The (110) surface of FePt4 (I4/m) (4.3 Å film) was studied in r2SCAN meta-GGA, where its D(E) averaged from about 0.2 eV below to about 0.2 eV above EF equals 1.129 states/eV per atom, its spin polarization near the Fermi level equals -42.27 % and its maximum local spin moment equals 3.475 μB.
A neutral Cu interstitial in CuRhF6 (P-31c) (simulation box of 48 atoms) was studied in DFT (PBEsol), where its net spin magnetisation per cell equals 11 μB and its maximum local spin moment equals 0.780 μB.
Within HSE06 hybrid DFT, Zr incorporated on the Ti sublattice in TiNi2Te3 (P21/m) (1-in-4 replacement) (remark: doubtful: it includes the strain energy of another functional's geometry) is found to have an energy of substitution of -0.5 eV.
orthorhombic BaSiO3(001) surface (d_slab = 6.2 Å) was studied in HSE06 hybrid DFT, where its mean distance to the closest neighbouring atom equals 1.830 Å, its film thickness t from the outermost nuclear positions equals 4.076 Å and its shortest interatomic contact equals 1.588 Å.
A neutral N-on-C antisite defect in NaHCN2 (Pbcm) (simulation box of 40 atoms) was studied in HSE06 hybrid DFT, where its computed maximum bandgap in the neighbourhood of the Fermi energy equals 2.873 eV, its computed E_LUMO − E_HOMO equals 2.873 eV, its net spin magnetisation per cell equals 1 μB and its maximum local spin moment equals 0.271 μB.
Within r2SCAN meta-GGA, SrNi2Ge(11-20) surface (R-3m) (d_slab = 4.1 Å) is found to have a surface energy of 1.2 J/m2.
YMnC2(11-20) surface (P63/mmc) (d_slab = 5.0 Å) was studied in PET-OMat-S (machine-learned potential) (remark: doubtful: the cells may differ in a second way, such as a distortion that only some of them made, so their differences needn't come from the stated change), where its surface energy equals 1.5 J/m2.
A neutral vacancy on the Cu sublattice in MgPd9Cu2 (P4/mmm) (simulation box of 48 atoms) was studied in r2SCAN meta-GGA, where its D(E) averaged from about 0.4 eV below to about 0.4 eV above EF equals 0.863 states/eV per atom.
Within r²SCAN+rVV10, Se incorporated on the As sublattice in K2CaMgAs2 (P-4m2) (1-in-8 replacement) is found to have an energy of substitution of -0.2 eV.
Within HSE06 hybrid DFT, ordered Mg0.25Cd0.75S0.5Se0.5(11-20) surface (R3m) (d_slab = 8.4 Å) is found to have an electron affinity of 3.8 eV.
Within PBEsol+DMFT, InVSe2(11-20) surface (P-6m2) (d_slab = 4.9 Å) is found to have a maximum dynamically screened moment of a d shell in the paramagnetic state of 0.438 μB, a maximum equal-time d-shell moment of 1.856 μB and a quasiparticle mass enhancement 1/Z of 1.284.
ordered In0.25Al0.75P0.25As0.75(11-20) surface (R3m) (d_slab = 4.1 Å) was studied in HSE06 hybrid DFT, where its surface energy equals 0.6 J/m2.
PtNiCu3(110) surface (Imm2) (d_slab = 6.3 Å) was studied in r2SCAN meta-GGA, where its mean distance to the closest neighbouring atom equals 2.497 Å, its film thickness t from the outermost nuclear positions equals 4.344 Å and its shortest interatomic contact equals 2.459 Å.
Within PET-OMat-S (machine-learned potential), Ag4SnSb (P4/mmm) is found to have a formation enthalpy of 0.0 eV atom⁻¹.
A (110) film of BaCaZn (about 11 Å thick, with Eu for the outermost Ba) was studied in HSE06 hybrid DFT, where its computed E_gap equals 0.0 eV.
Within r2SCAN meta-GGA, SrPtGa (P63/mmc) is found to have a unit-cell edge length a of 4.321 Å and a lattice parameter c of 8.960 Å.
The (010) surface of CaMg2Ir (Cmcm) (10.2 Å film) was studied in r²SCAN+SOC (remark: doubtful: it includes the strain energy of another functional's geometry), where its surface energy equals 0.7 J/m2.
Within PBEsol+DMFT, a neutral O vacancy (next to 1 Hf) in Sr4HfCoO8 (Cmmm) (28-atom cell) is found to have a maximum dynamically screened moment of a d shell in the paramagnetic state of 3.697 μB and a maximum equal-time d-shell moment of 3.733 μB.
Within r²SCAN+rVV10, MnPdO4 (C2/m) (remark: not the ground state) is found to have a magnetic moment per atom of 0.5 Bohr magnetons per atom.
MnAu6Ag2 (C2/m) was studied in DFT (PBEsol), where its formation enthalpy equals -0.1 eV atom⁻¹.
Within r2SCAN meta-GGA, a neutral Zn-on-Cu antisite defect in Sc4Cu2ZnAl (R-3m) (simulation box of 32 atoms) is found to have a D(E) averaged from about 0.4 eV below to about 0.4 eV above EF of 0.723 states/eV per atom.
Within r2SCAN meta-GGA, V4O2H7F (P1) is found to have an average distance between H and its 2 nearest neighbours of 1.829 Å.
Within revTPSS, W2PtAl3 (R-3m) is found to have a D(E) averaged from about 0.4 eV below to about 0.4 eV above EF of 0.399 states/eV per atom.
Within MACE-MPA-0 (machine-learned potential), ZrTiPd (I4mm) is found to have an average volume per atom of 18 A^3/atom.
S incorporated on the O sublattice (5-fold site) in CsIO3 (Pmn21) (1-in-18 replacement) was studied in r²SCAN+rVV10, where its computed maximum bandgap in the neighbourhood of the Fermi energy equals 3.420 eV and its computed E_LUMO − E_HOMO equals 3.420 eV. Experimentally, undoped CsIO3 (R3m) has a band gap of 4.2 eV (powder).
A neutral As vacancy (site 2 of 4) in Ta3MoAs4P4 (Cm) (36-atom cell) was studied in SCAN+rVV10, where its D(E) averaged from about 0.4 eV below to about 0.4 eV above EF equals 0.220 states/eV per atom.
Within PET-OMat-S (machine-learned potential), a neutral vacancy on the N sublattice (site 2 of 3) in In3Al2N3As2 (Cm) (30-atom supercell, elemental reference states) is found to have an energy of formation of 1.6 eV.
Within r²SCAN+SOC, Pd incorporated on the Au sublattice in ZrAuGe2 (P4/mmm) (1-in-8 replacement) is found to have a D(E) averaged from about 0.4 eV below to about 0.4 eV above EF of 0.419 states/eV per atom.
Within HSE06 hybrid DFT, the (110) surface of vacancy-ordered double perovskite Rb2PdBr6 (Fm-3m) (14.6 Å film) is found to have a computed E_gap of 1.7 eV.
A neutral vacancy on the Ta sublattice (site 2 of 2) in Ta2WVS8 (P3m1) (simulation box of 36 atoms) was studied in r²SCAN+D3(BJ) (remark: doubtful), where its net spin magnetisation per cell equals 3.067 μB.
Cr2FeAl(110) surface (F-43m) (d_slab = 6.0 Å) was studied in DFT (PBEsol) (remark: doubtful), where its mean distance to the closest neighbouring atom equals 2.388 Å, its film thickness t from the outermost nuclear positions equals 4.705 Å and its shortest interatomic contact equals 2.321 Å.
HfZrVS6 (R3) was studied in rMS-RPBEl, where its magnetic moment per atom equals 0.1 Bohr magnetons per atom.